Simulation summary

Compound  Symmetry  Case  Functional  Remark  Result  experimental value
Zr3As4  I-43d, cubic  -  HSE06  -  density of states N(E) averaged over approximately EF ± 0.4 eV 0.144 states/eV per atom  -
CoPtO2 delafossite  -  -  r2SCAN  -  a-axis length 2.823 angstrom; lattice parameter c 17.79 angstrom; density 11.61 g/cm³; mean NN distance 1.921 angstrom; shortest Co–neighbor distance in the first coordination shell 1.895 angstrom; longest Co–neighbour distance in the first coordination sphere 1.895 angstrom  a = 2.82, c = 17.8 Å (delafossite)
Sr2Hg2PAs  P-6m2  -  PBEsol  -  calculated bandgap 0.0 eV  -
MoSi2C3  P3m1, trigonal  -  optB88-vdW  -  cell volume per atom 11 A^3/atom  -
RhLa2CaBa  P4/mmm, tetragonal  -  r2SCAN  -  density 4.803 g/cm³; mean NN distance 3.096 angstrom; a-axis length 5.638 angstrom; lattice parameter c 6.071 angstrom; ⟨d⟩ from the Rh site to its 6 NNs 2.891 angstrom  -
RbNaAuAs  Ama2  -  HSE06  -  calculated Eg^dir 1.634 eV  -
HfZnN2  I-42d, tetragonal  -  MS0  -  formation energy per atom -1.0 eV/atom  -
Bi2PS  R-3m, rhombohedral  -  HSE06  -  lowest Γ-point phonon frequency excluding acoustic modes (imaginary reported as negative) -54.81 cm^-1  -
TiAl2  Cmmm  -3% biaxial strain in the (100) plane, other dimensions held  AM05  -  density of states N(E) averaged over approximately EF ± 0.2 eV 0.444 states/eV per atom; energy relative to the unstrained structure 26.34 meV atom⁻¹; average in-plane normal stress (+ tensile, − compressive) -9.605 GPa  -
Be2Cd2S3Se  Amm2, orthorhombic  external pressure of 2.5 GPa  HSE06  -  calculated bandgap 2.6 eV  -
ZnNi6W  P4/mmm, tetragonal  +2% (001) biaxial strain, out-of-plane dimension fixed  r2SCAN  -  mean NN distance 2.528 angstrom; shortest Ni–neighbor distance in the first coordination shell 2.519 angstrom; longest Ni–neighbour distance in the first coordination sphere 2.578 angstrom  -
Ga2InB2P5  R3m, rhombohedral  external pressure of 1.5 GPa  PBEsol  -  cell volume per atom 17 A^3/atom  -
Na3KRb2Cs2S4  Fmm2, orthorhombic  -  r2SCAN  -  static dielectric constant ε0 9  -
WCaO4  I4_1/amd, tetragonal  -  PBEsol  without LO-TO splitting  maximum zone-center phonon frequency (no LO-TO splitting) 960 cm^-1  WCaO4 (scheelite, I41/a): highest zone-centre phonon 912 cm⁻¹ (single crystal, Raman, Ag mode)
AuMoTi2  Fm-3m, cubic  -  r²SCAN-L  -  density of states N(E) averaged over approximately EF ± 0.2 eV 0.990 states/eV per atom; ⟨vF⟩ 2.984 10⁵ m/s  -
Hg3MgS2Te2  Pm, monoclinic  -  HSE06  -  calculated bandgap 0.4 eV  -